Simulation summary

According to LDA, ScSi (scandium monosilicide) [Pnma, #62] has a volume of 17.1 Å³/atom.
According to r2SCAN, Mo$_4$W$_5$ [I4/mmm, #139] (at 5 GPa) has a volume of 15.5 Å³/atom.
According to r2SCAN, AlSb (aluminum antimonide) (at 1 GPa) has a volume of 29.1 Å³/atom. Measurements on AlSb (F-43m) at ambient pressure find a volume of 28.86 Å³/atom (diffraction).
According to PBEsol+D3(BJ), BeLiP [R$\bar{3}$m, #166] has a volume of 12.7 Å³/atom. In the lab, BeLiP (P4/nmm) shows a volume of 13.15 Å³/atom (diffraction).
According to HSE06, Ta2NbWRu2 [Cmmm] (-1.5% uniaxial strain along [001]) has a volume of 15.8 Å³/atom.
At the SCAN level, AlAuHf [F$\bar{4}$3m, #216] shows a volume of 19.9 Å³/atom.
At the PBEsol level, GaAgSc [P$\bar{6}$m2, #187] shows a volume of 17.9 Å³/atom.
At the LDA level, Cr$_4$MoSc [F$\bar{4}$3m, #216] shows a volume of 13.0 Å³/atom.
According to PET-OMat-S (machine-learned potential), Au$_{10}$VTa [Imm2, #44] (remark: not the ground state) has a volume of 17.5 Å³/atom.
At the PET-MAD-S 1.6 (machine-learned potential) level, L12 Ni3Sn [Pm-3m] shows a volume of 12.6 Å³/atom. Experimentally, it has a volume of 13.03 Å³/atom (diffraction).
According to PBEsol, Ta3NbPt4 [Fmm2] has a volume of 15.9 Å³/atom.
According to LDA, YAg2In4 [P4/mmm] has a volume of 21.8 Å³/atom.